DFT results

- chalcopyrite AgInSe2 [I-42d]: HSE06 computed electronic band gap 0.92 eV; vs lab value: band gap 1.22 eV (chalcopyrite, 300 K, optical absorption)
- InSbTe [Pnma], start: r²SCAN: GW (G0W0 from r²SCAN) computed electronic band gap 1.16 eV